DFT results

Formula	Space group	Case	Theory	Calculated VBM–CBM gap [eV]	experimental value
TiCdAl2As4	I-4	-	DD-r2SCANH with spin-orbit coupling	1.52	-
YInTiO5	Pnma	-	HSE06	4.24	-
tungsten sulfoselenide	Pnnm	-	HSE06	1.72	WSeS (P3m1): optical gap 1.89 eV (film, 1 layer, 4 K, reflectance contrast and photoluminescence)
Ba5Zn3	I4/mcm	-	PBEsol	0.00	-
CsBe4P3	P4/mmm	-	HSE06	1.45	-
PtGe15O32	C2	start: r²SCAN	GW (G0W0 from r2SCAN)	4.16	-
Cs3Li2CuTe3	Cmme	-	HSE06+D3	2.22	-
NaBiO3	R3c	-	HSE06	1.41	NaBiO3 (R-3): optical gap 2.6 eV (at an unstated temperature)
Ge3Sb4O12	I-43d	-	HSE06	4.80	-
NaMg2GaTe4	C2/m	-	HSE06	2.06	-
PaCo3B2	P6/mmm	-	r²SCAN	0.00	-
BaVO2(AsO4)	P21/c	-	DD-r2SCANH with spin-orbit coupling	5.55	-